Calculated properties

Experiment gives RuB2 (Pmmn) a band gap of 0 eV (orthorhombic layered, puckered boron honeycomb, metallic, no gap). optB88-vdW gives orthorhombic ruthenium diboride a calculated bandgap of 0.0 eV.
r2SCAN+D3(BJ) gives a two-dimensional crystal of tungsten trisulfide (space group P4/ncc) (1 layer) a calculated bandgap of 1.3 eV.
DFT-PBEsol gives the (110) surface of SrCaTe2 (space group P4/mmm) (12.9 Å film) a calculated bandgap of 1.6 eV.
As measured, InSe (rhombohedral gamma, R3m) has a band gap of 1.34 eV (few layers, 12 nm, photoluminescence). r2SCAN+D4 predicts that a two-dimensional crystal of γ-indium monoselenide (3 layers) has a calculated bandgap of 1.2 eV.
As measured, bulk Si3N4 (amorphous) has a band gap of 5.0 eV (approximate value). DFT-HSE06 gives the (0001) surface of beta-Si3N4 (space group P63/m) (4.4 Å film) a calculated bandgap of 2.4 eV.
HSE06@PBE predicts that CsRb3Li2In2Cl12 (space group R3m) has a calculated bandgap of 4.7 eV.
r2SCAN+D3(BJ) gives SrCaZrTiO6 (space group I-4) a calculated bandgap of 3.3 eV.
rVV10 gives In6AlGaTe7S (space group Cm) (remark: doubtful: the gap is so narrow that the bands may be crossed or inverted) a calculated bandgap of 0.0 eV.